Zn2SSe (space group R3m)
functional: HSE06@PBE
theoretical minimum direct band gap: 2.359 eV

tetragonal As3RbZn4 (space group P4/mmm, no. 123), +1.6% uniaxial deformation along [110]
functional: GGA-PBEsol
mean atomic volume: 21.9 Å3/atom
experimental value: unstrained As3RbZn4 (P4/mmm): volume = 22.52 Å³/atom (200 K, diffraction)

orthorhombic Mg3O4Zn (space group Pmm2, no. 25), ε_biax = +0.75% in the (010) plane
functional: GGA-PBEsol
remark: without LO-TO splitting
top zone-centre optical mode: 539 cm^-1

Hf3Nb3C5 (space group Cm), -2% biaxial strain in the (100) plane
functional: MACE-MPA-0 (machine-learned potential)
strain energy per atom: 15.82 meV/atom
mean in-plane stress σ∥ (positive = tensile): -10.13 GPa

trigonal GeN2Zn (space group P3m1, no. 156), ε_biax = +2.4% in the (10-10) plane
functional: GGA-PBE
cell length c: 5.488 Å
mass per unit volume: 5.569 g/cm3
average nearest-neighbor distance ⟨dNN⟩: 1.901 Å
shortest Zn–X distance (X in the first shell): 2.001 Å
longest center-to-vertex distance in the Zn coordination polyhedron: 2.190 Å
strain along the (10-10) plane normal: -1.537 %

orthorhombic Hf2KTe6Y (space group Amm2, no. 38)
functional: MACE-MPA-0 (machine-learned potential)
remark: without LO-TO splitting
top zone-centre optical mode: 160 cm^-1

tetragonal ClGd2I2N (space group P-4m2, no. 115)
functional: GGA-PBEsol
magnetic moment: 2.33 μB/atom

orthorhombic Li2O3Pb (space group Cmc2_1, no. 36)
functional: MACE-MPA-0 (machine-learned potential)
lowest optical phonon frequency at Γ (imaginary shown as negative): 75.68 cm^-1

CGeSi14 (space group P-42m)
functional: GGA-PBE
remark: without LO-TO splitting
top zone-centre optical mode: 603 cm^-1

tetragonal F6MnRb3 (space group I4/mmm, no. 139)
functional: PET-OMat-S (machine-learned potential)
elastic stiffness coefficient c11: 42.02 GPa
elastic stiffness coefficient c12: 12.39 GPa
elastic stiffness coefficient c13: 21.28 GPa
elastic stiffness coefficient c33: 76.42 GPa
elastic stiffness coefficient c44: 7.98 GPa

orthorhombic As2In3P (space group Imm2, no. 44)
functional: GGA-PBEsol
remark: doubtful
Hill-averaged shear modulus GH: 27.21 GPa
isotropic Young's modulus in the Voigt–Reuss–Hill (VRH) scheme: 70.74 GPa
Hill-averaged Poisson ratio: 0.300
Vickers hardness (empirical model): 4.108 GPa
longitudinal sound velocity vl (polycrystalline): 4.227 km s⁻¹
vt (polycrystal): 2.259 km s⁻¹

trigonal Ag2BiGaO4 (space group P-3m1, no. 164)
functional: GGA-PBEsol
harmonic mean of the directional hole effective masses: 1.628 m0
Hill-averaged shear modulus GH: 25.16 GPa
isotropic Young's modulus in the Voigt–Reuss–Hill (VRH) scheme: 70.12 GPa
elastic stiffness coefficient c11: 122.8 GPa
elastic stiffness coefficient c12: 71.33 GPa

La4MnFeO8 (space group Cmmm)
functional: r²SCAN
maximum spin magnetic moment on a single atom: 4.320 μB

orthorhombic Al2InP3 (space group Pmm2, no. 25), +3% uniaxial deformation along [010]
functional: GGA-PBE
strain energy per atom: 6.641 meV/atom
uniaxial stress (+ tensile, − compressive): 3.129 GPa

rhombohedral BiLiO6Ti2 (space group R3, no. 146), ε_biax = +2% in the (0001) plane
functional: GGA-PBEsol
mean atomic volume: 11.6 Å3/atom

orthorhombic S3TeW2 (space group Imm2, no. 44), +0.5% uniaxial deformation along [100]
functional: rev-vdW-DF2
remark: doubtful: the gap is so narrow that the bands may be inverted
electron effective mass m*: 0.43 m0